Simulation summary

compound, symmetry, system, lab value, method, result
Sc4HfZrN4, C2/m, -, -, TM, volume 14 Å³ per atom
PbSn2ZnS4, Cm, -1.5% biaxial strain in the (100) plane, -, r²SCAN, volume 25 Å³ per atom
ScIr2Ga, Fm-3m, -1% biaxial strain in the (110) plane, -, HSE, lowest optical phonon at the zone centre (negative if imaginary) 163.6 cm⁻¹
Mg2HgZnS4, P3m1, at 2 GPa, -, LDA, volume 21 Å³ per atom
TiTaCu4, Immm, -, -, PET-OMat-S (machine-learned potential), highest zone-centre vibration of the computed cell 294.6 cm⁻¹
L12 PdCu3, Pm-3m, -, volume = 12.56 Å³/atom (diffraction), PET-MAD-S 1.6 (machine-learned potential), volume 12 Å³ per atom
In3AlBi4, R3m, on the lattice of In3AlSb4, -, r²SCAN, mean distance to the nearest neighbour 2.775 Å; mean distance from the Bi site to its 4 nearest neighbours 2.799 Å
Ca4ZnCdAs4, Cm, -, -, rev-vdW-DF2, hole mass (harmonic mean over directions) 0.243 m_e